DFT results

- hexagonal LaNb3S6 in P-62m, hexagonal, temperature: 300: Boltzmann equation in PET-MAD, on a structure that the potential relaxed and DFT didn't average lattice thermal conductivity at 300 K from the Boltzmann transport equation with a machine-learned potential 10.40 W/(m K), highest principal lattice thermal conductivity at 300 K from the Peierls–Boltzmann equation with a machine-learned force field 12.62 W/(m K), lowest directional lattice thermal conductivity at 300 K from the Boltzmann transport equation with a machine-learning interatomic potential 5.97 W/(m K), MLIP-based Boltzmann-transport lattice thermal conductivity anisotropy (highest/lowest direction) at 300 K 2.12, directionally averaged lattice thermal conductivity κ_L of the isotopically pure crystal at 300 K from the phonon BTE with an ML potential 10.48 W/(m K), phonon ⟨Γ/ω⟩ at 300 K (MLIP, BTE) 0.55 %
- orthorhombic Mo4TcSiB2 in Fmm2, orthorhombic: r²SCAN rigidity modulus 129 GPa, Young's modulus 338 GPa
- CaSO4 in I41/amd: r²SCAN rigidity modulus 35 GPa, Young's modulus 91 GPa [experiment: CaSO4 (Cmcm): shear modulus 29.3 GPa (295 K, Voigt-Reuss-Hill average of measured elastic constants); CaSO4 (anhydrite, Cmcm): Young's modulus 87 GPa]
- tetragonal SrAg2GeS4 in I-42m, tetragonal: r²SCAN magnetization M 0.0 μB/atom